With r²SCAN+rVV10 with independent particles and HSE06's gap, at long wavelengths, we obtain for tetragonal BaCu2S2 an IPA birefringence Δn(0) in the static limit of 0.027 and an independent-particle refractive index in the long-wavelength limit of 2.77. Calculations on Li2CuNbS4 (P-42m) with r²SCAN with independent particles and HSE06's gap, at long wavelengths yield an IPA birefringence Δn(0) in the static limit of 0.199 and an independent-particle refractive index in the long-wavelength limit of 2.11. With r²SCAN with independent particles and HSE06's gap, at long wavelengths, we obtain for SnSbSF3 (Pm) an IPA birefringence Δn(0) in the static limit of 0.329 and an independent-particle refractive index in the long-wavelength limit of 2.07. Calculations on Sn2WO5 (C2/m) with r²SCAN with independent particles and HSE06's gap, at long wavelengths yield an IPA birefringence Δn(0) in the static limit of 0.132 and an independent-particle refractive index in the long-wavelength limit of 2.17. With r²SCAN+rVV10 with independent particles and HSE06's gap, at long wavelengths, we obtain for Mg3W4Se8Br6 (P312) an IPA birefringence Δn(0) in the static limit of 0.484 and an independent-particle refractive index in the long-wavelength limit of 2.69. With r²SCAN+rVV10 with independent particles and HSE06's gap, at long wavelengths, we obtain for SnTa2O6 (C2/c) an IPA birefringence Δn(0) in the static limit of 0.151 and an independent-particle refractive index in the long-wavelength limit of 2.32. Experiment gives it a refractive index of 2.499 (at 589 nm, greatest principal value). With r²SCAN+rVV10 with independent particles and HSE06's gap, at long wavelengths, we obtain for BaAs2 (P2_1/c) an IPA birefringence Δn(0) in the static limit of 0.534 and an independent-particle refractive index in the long-wavelength limit of 3.28. Calculations on K3TaSe4 (I-43m) with r²SCAN with independent particles and HSE06's gap, at long wavelengths yield an IPA birefringence Δn(0) in the static limit of 0.000 and an independent-particle refractive index in the long-wavelength limit of 2.12. With r²SCAN+rVV10 with independent particles and HSE06's gap, at long wavelengths, we obtain for Sn2TeI2 (R-3m) an IPA birefringence Δn(0) in the static limit of 0.192 and an independent-particle refractive index in the long-wavelength limit of 3.52. With r²SCAN+rVV10 with independent particles and HSE06's gap, at long wavelengths, we obtain for titanite-type CaGe2O5 (C2/c) an IPA birefringence Δn(0) in the static limit of 0.040 and an independent-particle refractive index in the long-wavelength limit of 1.83. Calculations on ordered Sr0.5Ca0.5Al2Se4 (P422) with r²SCAN with independent particles and G0W0's gap, at long wavelengths yield an IPA birefringence Δn(0) in the static limit of 0.090 and an independent-particle refractive index in the long-wavelength limit of 2.19. With r²SCAN with independent particles and HSE06's gap, at long wavelengths, we obtain for clinopyroxene CaZnGe2O6 an IPA birefringence Δn(0) in the static limit of 0.048 and an independent-particle refractive index in the long-wavelength limit of 1.80. With r²SCAN+rVV10 with independent particles and HSE06's gap, at long wavelengths, we obtain for tellurium(I) iodide (C2/m) an IPA birefringence Δn(0) in the static limit of 0.917 and an independent-particle refractive index in the long-wavelength limit of 3.48. With r²SCAN+rVV10 with independent particles and HSE06's gap, at long wavelengths, we obtain for Sr3Ga2Se6 (C2/c) an IPA birefringence Δn(0) in the static limit of 0.077 and an independent-particle refractive index in the long-wavelength limit of 2.37. Calculations on Li4CdP2 (R3m) with r²SCAN+rVV10 with independent particles and r²SCAN+rVV10's gap, at long wavelengths yield an IPA birefringence Δn(0) in the static limit of 0.006 and an independent-particle refractive index in the long-wavelength limit of 2.88. With r²SCAN with independent particles and r²SCAN's gap, at long wavelengths, we obtain for CsGeSiH (P3m1) an IPA birefringence Δn(0) in the static limit of 0.438 and an independent-particle refractive index in the long-wavelength limit of 2.95. With r²SCAN with independent particles and HSE06's gap, at long wavelengths, we obtain for boron disulfide (Cm) an IPA birefringence Δn(0) in the static limit of 0.657 and an independent-particle refractive index in the long-wavelength limit of 2.04. With r²SCAN with independent particles and HSE06's gap, at long wavelengths, we obtain for antifluorite dipotassium monoxide (Fm-3m) an IPA birefringence Δn(0) in the static limit of 0.000 and an independent-particle refractive index in the long-wavelength limit of 1.69. Calculations on Ta3N5 (Cmcm) with r²SCAN with independent particles and HSE06's gap, at long wavelengths yield an IPA birefringence Δn(0) in the static limit of 0.079 and an independent-particle refractive index in the long-wavelength limit of 2.92. With r²SCAN with independent particles and r²SCAN's gap, at long wavelengths, we obtain for ordered ZnSn0.5Si0.5Sb2 (I-4) an IPA birefringence Δn(0) in the static limit of 0.011 and an independent-particle refractive index in the long-wavelength limit of 3.99. Calculations on orthorhombic KCdF3 (Pnma) with r²SCAN with independent particles and HSE06's gap, at long wavelengths yield an IPA birefringence Δn(0) in the static limit of 0.001 and an independent-particle refractive index in the long-wavelength limit of 1.48. Measurements on it find a refractive index of 1.46 (at 589 nm). Calculations on γ-trigermanium tetranitride with r²SCAN with independent particles and HSE06's gap, at long wavelengths yield an IPA birefringence Δn(0) in the static limit of 0.000 and an independent-particle refractive index in the long-wavelength limit of 2.40. As measured, it has a refractive index of 2.4 (Brillouin scattering combined with laser ultrasonics). Calculations on TlSbO3 (R-3) with r²SCAN with independent particles and r²SCAN's gap, at long wavelengths yield an IPA birefringence Δn(0) in the static limit of 0.011 and an independent-particle refractive index in the long-wavelength limit of 2.05. Calculations on Si2P6O3F2 (P2) with r²SCAN+rVV10 with independent particles and HSE06's gap, at long wavelengths yield an IPA birefringence Δn(0) in the static limit of 0.775 and an independent-particle refractive index in the long-wavelength limit of 2.37.